First-principles data

Within r²SCAN+rVV10, K3Au3I8 in C2/c is found to have a calculated band gap of 0.75 eV.
Within hybrid DFT (HSE06), Cu2GeTeSe2 in Imm2 is found to have a calculated least direct gap of 0.62 eV.
A Cu-for-Ga substitution in Ag2Ga2SeS3 in C2 was studied in r²SCAN, against HSE06's band edges, where its peak of the defect's emission equals 0.39 eV and its defect's classical barrier to capture equals 0.27 eV.
LiCr3O8 in C2/m was studied in hybrid DFT (HSE06), where its net moment equals 0.00 μB per atom.
Within vdW-DF3-opt2, 1T-TiTe2 is found to have an exfoliation energy of 27.7 meV/Å².
SrRh3Zn2 in P6/mmm was studied in DFT (r2SCAN), where its net moment equals 0.00 μB per atom.
Within r²SCAN+rVV10, La2ZnSb4 in P-4m2 is found to have a net moment of 0.00 μB per atom.
Within r²SCAN+rVV10, the (010) surface of beta-SnSe in Cmcm is found to have an ionization potential of 4.42 eV. When SnSe (orthorhombic (GeS-type, Pnma)) is measured, the ionisation energy is 4.92 eV ((100) face, XPS secondary cut-off).
Within hybrid DFT (HSE06), AgAl3As2Te2 in P-4m2 is found to have a calculated band gap of 1.55 eV.
Within r²SCAN+rVV10, BaPbSi2O6 in P21 is found to have a volume of 15.4 Å³ per atom. Measurements on BaPbSi2O6 (Cmcm) find a volume of 15.51 Å³/atom (296 K, diffraction).
Bi4GeTe7(10-13) surface in P-3m1 was studied in r²SCAN+D4, where its surface energy equals 0.40 J/m².
The neutral Fe vacancy in CaFeO2 in P-421m (Fe-rich chemical potentials) was studied in r²SCAN+U, where its defect formation energy equals 2.81 eV.
Within DFT (r2SCAN), the (001) surface of Pd6CuTe in C2/m is found to have a surface energy of 0.94 J/m².
LiRhGe in P4/nmm was studied in DFT (r2SCAN), where its density equals 6.05 g/cm³, its energy above competing phases equals -13 meV/atom, its cohesive energy equals 4.24 eV/atom and its states at Fermi level equals 0.20 per eV per atom.
Within DFT (r2SCAN), the (100) surface of Cu2CdGeSe2S2 in C2 (remark: may be polar) is found to have a surface energy of 0.89 J/m².
Ba2WO5 in Pnma was studied in hybrid DFT (HSE06), where its calculated band gap equals 4.36 eV. Experimentally, it has a band gap of 3.9 eV (powder, UV-vis diffuse reflectance).
InTe2 in C2/m was studied in r²SCAN+rVV10, where its shear modulus equals 12 GPa and its Young's modulus equals 32 GPa.
The neutral N vacancy in rock-salt HfN was studied in DFT (r2SCAN), where its change of the net moment by a vacancy equals 0.00 μB.
A Ga-on-In antisite in InGa3O6 in P-1 was studied in r²SCAN, against HSE06's band edges, where its defect's donor level, below the conduction-band bottom equals 2.99 eV and its defect's deepest level, from the nearer band edge equals 0.77 eV.
Pt2Mo-type VNi2 was studied in r²SCAN+rVV10, where its volume equals 11.0 Å³ per atom. Experiment gives VNi2 (Immm) a volume of 11.57 Å³/atom (diffraction).
Within revTPSS, TiN is found to have a density of 5.43 g/cm³ and a states at Fermi level of 0.40 per eV per atom. In the lab, TiN (Fm-3m) shows a density of 5.43 g/cm³ (theoretical density).
Within DFT (r2SCAN), Sc5Ru19P12 in P-62m is found to have a density of 8.13 g/cm³, an energy above competing phases of -3 meV/atom, a cohesive energy of 5.89 eV/atom and a states at Fermi level of 0.42 per eV per atom.
Within r²SCAN+rVV10, In2GaAs3 in I-4m2 is found to have a surface energy of the lowest termination of the easiest face of 0.71 J/m².
Sr4Ca11VO16 in I4/mmm was studied in r²SCAN0 (remark: the magnetic order is undecided), where its net moment equals 0.09 μB per atom.